Computed values

1. MnNiTi2O6 [R3, no. 146], +2.25% [11-20]/[0001] shear strain: PBEsol+U largest local spin magnetic moment μ$_{spin}$ 4.487 μB
2. rock-salt YSe [Fm-3m]: rSCAN (remark: without LO-TO splitting) highest phonon wavenumber at q = 0 (without LO–TO splitting) 206 cm⁻¹
3. Ni [Fm-3m]: r2SCAN electronic DOS in a window of about ±0.2 eV centered on the Fermi energy 1.267 states/eV per atom, avg. Fermi velocity v$_F$ 3.455 10⁵ m/s, spin polarization near the Fermi level -77.59 %, largest local spin magnetic moment μ$_{spin}$ 0.752 μB [observed: ordered moment 0.6 μB (fcc, for Ni, 0 K, neutron diffraction)]
4. PtNi$_3$Ge$_2$Si$_2$ [P4mm], -2% equibiaxial strain in (001): PBEsol calculated energy band gap 0.00 eV
5. AlInGa4As6 [Cm, no. 8], under biaxial strain of +3.6% in the (001) plane: PBE+D3(BJ) volume 25.2 A^3/atom
6. Zr$_4$Co$_4$Sb$_3$As [P-43m]: PET-OMat-S (machine-learned potential) volume 18.4 A^3/atom
7. SiGe [Pnma], +1% uniaxial strain along [010]: PBE unit-cell parameter a 6.520 angstrom, unit cell dimension b 3.988 angstrom, c 6.828 angstrom, volumetric mass density 3.768 g/cc, average nearest-neighbor distance ⟨d$_{NN}$⟩ 2.409 angstrom, minimum first-shell distance around Si 2.392 angstrom
8. pentlandite Co$_9$S$_8$, (110) plane strained biaxially by +1.5%, remaining dimensions unchanged: PBEsol electronic DOS in a window of about ±0.4 eV centered on the Fermi energy 0.432 states/eV per atom, elastic strain energy 6.001 meV atom⁻¹, avg. in-plane stress (+ = tension) 4.914 GPa
9. Li$_2$SrTa$_2$O$_7$ [I4/mmm], ε_[001] = -1.5%, uniaxial: r2SCAN orientationally averaged effective hole mass (harmonic average) 1.513 m0, elastic strain energy 0.800 meV atom⁻¹, longitudinal stress in uniaxial tension (+) or compression (−) -1.232 GPa
10. NbMoN2 [P63/mmc]: PBE ΔE$_f$ -0.74 eV atom⁻¹
11. wurtzite GaAs, ε_[1-100] = -2.4%, uniaxial: GFN1-xTB (tight binding) volume 23.8 A^3/atom [observed: unstrained GaAs (F-43m): volume 22.59 Å³/atom (diffraction)]
12. InBNP [P3m1], -0.8% biaxial strain in the (0001) plane: PET-MAD-S 1.6+D3(BJ) (machine-learned potential) (remark: without LO-TO splitting) highest phonon wavenumber at q = 0 (without LO–TO splitting) 903 cm⁻¹